* cubic perovskite ZrPbO<sub>3</sub>: DFT (PBE) calculated smallest direct gap 2.358 eV
* TaNa<sub>3</sub>Sb<sub>2</sub>O<sub>9</sub> [No. 164]: DFT-LDA calculated smallest direct gap 2.235 eV
* Ti2Sn3O10 [Cmmm]: HSE06+D3(BJ) calculated smallest direct gap 3.315 eV
* Pb2ZrTiO6 [P4mm], -0.8% uniaxial strain along [100]: DFT (PBEsol) calculated smallest direct gap 2.774 eV
* Hf3TiO8 [I-42m], on the lattice of Hf3ZrO8: DFT (PBE) calculated smallest direct gap 3.483 eV
* tetragonal TiBaO<sub>3</sub>, -3.6% biaxial strain in the (001) plane, other dimensions held: DFT (PBE) calculated smallest direct gap 2.532 eV; vs experiment: unstrained TiBaO3 (tetragonal, P4mm): smallest direct gap = 3.05 eV (single crystal, 298 K, from k^2 extrapolation, optical absorption edge)
* TiS<sub>2</sub>, two-dimensional crystal: DFT (r2SCAN) calculated smallest direct gap 0.658 eV
* ZrHfSr<sub>2</sub>O<sub>6</sub> [No. 123]: DFT (PBE) calculated smallest direct gap 3.725 eV
* InScYN<sub>3</sub> [No. 107], -1% biaxial strain in the (100) plane: WC calculated smallest direct gap 0.524 eV
* SnZrSr<sub>2</sub>O<sub>6</sub> [No. 99]: BLYP calculated smallest direct gap 2.048 eV
* ordered SnS<sub>0.5</sub>Se<sub>1.5</sub>, two-dimensional crystal: DFT (PBEsol) (remark: doubtful: the cells may differ in a second way, such as a distortion that only some of them made, so their differences needn't come from the stated change) calculated smallest direct gap 0.882 eV
* Ta<sub>2</sub>O<sub>5</sub> [No. 59]: HSE06@PBE calculated smallest direct gap 4.700 eV; vs experiment: Ta2O5 (Amm2): band gap = 4.0 eV (powder, diffuse reflectance)
* AuKS [No. 63], -2.4% uniaxial strain along [001]: PBEsol0 calculated smallest direct gap 3.493 eV
* Zn<sub>2</sub>HgCdS<sub>4</sub> [No. 156]: HSE06@PBE calculated smallest direct gap 1.654 eV
* PtSn<sub>4</sub>Se<sub>10</sub> [No. 164], +3% uniaxial strain along [11-20], other dimensions held: r2SCAN+rVV10 (remark: doubtful: the gap is so narrow that the bands may be crossed or inverted) calculated smallest direct gap 1.060 eV
* Ba2ZrHfO6 [P4/mmm]: HSE06@PBE calculated smallest direct gap 5.335 eV